Simulation summary

K2Pd3S4 (Fmmm) was studied in r2SCAN+rVV10, where its formation energy equals -0.82 eV/atom. V2Pt (P63/mmc) was studied in DFT (PBE), where its formation energy equals -0.29 eV/atom. In the lab, LuCl3 (C2/m) shows a formation enthalpy of -925.9 kJ/mol. Within r2SCAN meta-GGA, LuCl3 (P-31m) is found to have a formation energy of -2.57 eV/atom. La4Eu3Rh4Te5 (R-3m) was studied in DFT (PBE), where its formation energy equals -1.27 eV/atom. Within r2SCAN meta-GGA, BaYCuTe3 (Cmcm) is found to have a formation energy of -1.48 eV/atom. TiIrP (F-43m) was studied in r2SCAN meta-GGA, where its formation energy equals -1.06 eV/atom. LiCaF3 (Cmcm) was studied in r2SCAN+rVV10, where its formation energy equals -3.82 eV/atom. Within r2SCAN meta-GGA, Os2TiGa (Fm-3m) is found to have a formation energy of -0.44 eV/atom. Within DFT (PBE), K3CuO2 (P4_2/mnm) is found to have a formation energy of -1.06 eV/atom. FeOCl-type TiNBr was studied in r2SCAN+rVV10, where its formation energy equals -1.64 eV/atom. As measured, CaZrO3 (Pnma) has a formation enthalpy of -1767 kJ/mol, or -3.662 eV/atom (298 K, Kubaschewski's thermochemical tables). Within r2SCAN meta-GGA, cubic CaZrO3 (Pm-3m) is found to have a formation energy of -3.40 eV/atom. Within r2SCAN+U, Li5Fe4O9 (I-4m2) is found to have a formation energy of -1.79 eV/atom. Within DFT (PBEsol), YCu2ScTe4 (Cmm2) is found to have a formation energy of -0.76 eV/atom. Y3Sc2Ni5Sb5 (Imm2) was studied in r2SCAN meta-GGA, where its formation energy equals -0.98 eV/atom. Within DFT (PBE), La2GaGe2 (Cmcm) is found to have a formation energy of -0.77 eV/atom. CoMn2OsO6 (P1) was studied in r2SCAN+U, where its formation energy equals -1.60 eV/atom. Within r2SCAN meta-GGA, Sr2FeCrO6 (Fm-3m) is found to have a formation energy of -2.45 eV/atom. Within r2SCAN meta-GGA, Y3Ge3Si2 (P-62m) is found to have a formation energy of -0.75 eV/atom. Tl2Ti2F9 (P1) was studied in r2SCAN+U, where its formation energy equals -3.15 eV/atom. RbGa4As2 (Cmce) was studied in r2SCAN+rVV10, where its formation energy equals -0.32 eV/atom. Within vdW-DF-cx, NaTbCl4 (P-1) is found to have a formation energy of -2.31 eV/atom. K3FeO4 (Pnma) was studied in r2SCANh, where its formation energy equals -1.57 eV/atom. Experimentally, CaHfO3 (Pnma) has a formation enthalpy of -433 kcal/mol (298 K). Within r2SCAN+rVV10, orthorhombic CaHfO3 (Pnma) is found to have a formation energy of -3.71 eV/atom. YCuPb (P63mc) was studied in DFT (PBE), where its formation energy equals -0.41 eV/atom.